Calculated properties

Calculations on Sn2TeSe6 (P-31m) with MS0 yield an electron effective mass of 0.44 electron masses.

Calculations on TiCr₅ (C2/m) (-1.6% isotropic strain within the (010) plane) with HSE yield a calculated band gap of 0.00 eV.

Calculations on silicon phosphide (C2/m) with rVV10 yield a volume of 20.9 Å³ per atom. In the lab, SiP (Cmc21) shows a volume of 20.64 Å³/atom (293 K, diffraction).

Calculations on Sn3GeSi6 (R3m) with rev-vdW-DF2 yield a calculated band gap of 0.00 eV.

With WC, we obtain for ZrRuSe (F-43m) a density of states within about 0.2 eV of the Fermi level of 0.153 states/eV per atom and a mean Fermi velocity of 2.519 10⁵ m/s.

Calculations on CsKPtH2 (R3m) with GGA-PBEsol (remark: without LO-TO splitting) yield a highest zone-center phonon of 2044 cm⁻¹.

Calculations on ScCoSi (P4/nmm) with optB88-vdW+U yield a volume of 15.1 Å³ per atom.

Calculations on Ba2N2Te (C2/m) with HSE (remark: without LO-TO splitting) yield a highest zone-center phonon of 1653 cm⁻¹.

Calculations on RuPtNi₂Ge₂ (P4mm) with rSCAN yield a density of states within about 0.2 eV of the Fermi level of 0.796 states/eV per atom, a spin polarisation near the Fermi level of -40.26 % and a largest spin moment on one atom of 0.756 μB.

With r2SCAN+SOC, we obtain for LaAuGa₂ (R-3m) a formation energy of -0.74 eV per atom.

With PET-OMat-S (machine-learned potential), we obtain for TaNb₅ (Cmmm) a volume of 18.3 Å³ per atom.

Calculations on Rb2HgO2 (I4/mmm) with HSE06@PBE yield a calculated smallest direct gap of 3.699 eV.

With r²SCAN, we obtain for cadmium silicon phosphide chalcopyrite (-1% isotropic strain within the (001) plane) a strain normal to the (001) plane of 1.198 %.

Calculations on B₄N₂AsP (Pm) (1.5 GPa) with r²SCAN (remark: without LO-TO splitting) yield a highest zone-center phonon of 1010 cm⁻¹.

With GGA-PBEsol, we obtain for LaB₂C₂ (I4/mcm) a density of states within about 0.2 eV of the Fermi level of 0.162 states/eV per atom.

With MACE-MPA-0 (machine-learned potential), we obtain for RePt₈ (I4/mmm) a lowest optical phonon at the zone centre (negative if imaginary) of 86.31 cm⁻¹.